HSE gives Ca6Pd2Ge (P-62m) a calculated band gap E_g of 0.00 eV. HSE gives Hf2Zr4Si3 (Amm2) a calculated band gap E_g of 0.00 eV. Experiment gives Zn0.40Cd0.60Te (alloy, F-43m) a band gap of 1.84 eV (film, 4.5 K, exciton photoluminescence plus binding energy). HSE gives the (1 0 0) surface of Cd3Zn2Te5 (I-4m2) (6.7 Å film) a calculated band gap E_g of 2.26 eV. As measured, WMoS2Se2 (alloy, P63/mmc) has an optical gap of 1.74 eV (nanostructure, UV-Vis absorbance). HSEsol predicts that an isolated sheet of WMoS2Se2 (C2/m) (2 layers) has a calculated band gap E_g of 2.00 eV. HSE predicts that the (110) surface of Ti2V2GaS8 (Imm2) (14.5 Å film) (remark: doubtful) has a calculated band gap E_g of 0.65 eV. HSE predicts that the (11-20) surface of CaZnSbH (R3m) (4.3 Å film) has a calculated band gap E_g of 2.39 eV. r²SCAN gives the (1 1 0) surface of Y2CuGa (Fm-3m) (7.4 Å film) a calculated band gap E_g of 0.00 eV. GGA-PBEsol predicts that the (1 1 0) surface of BeCdSe2 (I-42d) (8.0 Å film) has a calculated band gap E_g of 2.24 eV. r²SCAN gives the (001) surface of GdRuO4 (P21/c) (7.2 Å film) (remark: not the ground state; doubtful: the gap is so narrow that the bands may be crossed or inverted) a calculated band gap E_g of 0.13 eV. HSE predicts that Y3CuZnAg (I4/mmm) has a calculated band gap E_g of 0.00 eV. HSEsol predicts that the (010) surface of Hg2ZnS3 (Cmc21) (3.5 Å film) has a calculated band gap E_g of 2.27 eV. HSE gives the (1 0 0) surface of Cs2MgI4 (I4/mmm) (11.6 Å film) a calculated band gap E_g of 3.46 eV. Experiment gives InTe (P63/mmc) a band gap of 2.1 eV (film, 1 layer, scanning tunnelling spectroscopy). vdW-DF2 gives an isolated sheet of indium(II) telluride (R-3m) (2 layers) a calculated band gap E_g of 0.32 eV. optB88-vdW predicts that the (0 1 0) surface of Ba2HgAsSb (P21/m) (7.1 Å film) has a calculated band gap E_g of 0.36 eV. MGGAC predicts that the (0 0 1) surface of CaCu2In (Pmma) (7.2 Å film) has a calculated band gap E_g of 0.00 eV. r²SCAN predicts that Ir4Sb4Te3S (R3) has a calculated band gap E_g of 0.86 eV. HSE predicts that the (0 1 0) surface of CaNi2P4 (Fddd) (6.9 Å film) has a calculated band gap E_g of 0.00 eV. HSE predicts that Ba2CaUO6 (P21/c) has a calculated band gap E_g of 4.20 eV. r2SCAN+rVV10 gives Ge2Sn2Se3Te (Amm2) a calculated band gap E_g of 0.31 eV. HISS+SOC predicts that the (0 0 1) surface of Na4UO5 (I4/m) (6.9 Å film) has a calculated band gap E_g of 4.07 eV. r²SCAN predicts that the (100) surface of Al2BP2As (I-4m2) (3.6 Å film) has a calculated band gap E_g of 1.91 eV. HSE gives a film with its surfaces parallel to the (001) planes of Co3PtNi2 (about 10 Å thick, with Fe for the outermost Co) a calculated band gap E_g of 0.00 eV. HSE predicts that the (1 0 0) surface of Ag8Sb (I4/mmm) (17.4 Å film) has a calculated band gap E_g of 0.00 eV. HSE12 predicts that Pb4SnSe5 (C2/m) has a calculated band gap E_g of 0.66 eV.